Simulation summary

With BEEF-vdW, we obtain for Sr2GeO4 (space group I4/mmm) a theoretical smallest valence-to-conduction band gap at the same k-point of 2.865 eV.
Calculations on La2Y4Au4ZnAgIn6 (space group Imm2, orthorhombic) with SevenNet-l3i5 (machine-learned potential) yield a formation energy of -0.68 eV per atom.
With r2SCAN meta-GGA, we obtain for K2FeF5 (space group P4/mmm, tetragonal) a volume per atom of 17.0 Å³ per atom. In the lab, K2FeF5 (C2/m) shows a volume of 15.10 Å³/atom (296 K, diffraction).
Calculations on AuGa (space group P21/m, monoclinic) with HSE06 hybrid DFT yield a volume per atom of 17.6 Å³ per atom. In experiments on AuGa (Pnma), the volume is 17.14 Å³/atom (diffraction).
With MACE-MPA-0 (machine-learned potential), we obtain for GaAs (gallium arsenide) (space group P63/mmc, hexagonal) an incompressibility of 71 GPa. Experiment gives GaAs (cubic, F-43m) a bulk modulus of 75 GPa.
With DFT (PBEsol), we obtain for Mg2GeO4 (magnesium orthogermanate) (space group I-42d, tetragonal) ((001) in-plane biaxial strain of -3%) a strain energy of 7.683 meV/atom and an average in-plane stress (σxx + σyy)/2 (tensile > 0) of -3.198 GPa.
Calculations on CoPt3GeSi3 (space group Pm, monoclinic) ((010) in-plane biaxial strain of -1.6%) with DFT (PBEsol) yield a DOS within ~0.2 eV of EF of 0.267 states/eV per atom, a strain energy of 5.751 meV/atom and an average in-plane stress (σxx + σyy)/2 (tensile > 0) of -4.051 GPa.
Calculations on hexagonal Gd2O3 (space group P-3m1) (+1.6% biaxial strain in the (11-20) plane) with TASK yield a net magnetic moment μ of 2.80 μB/atom.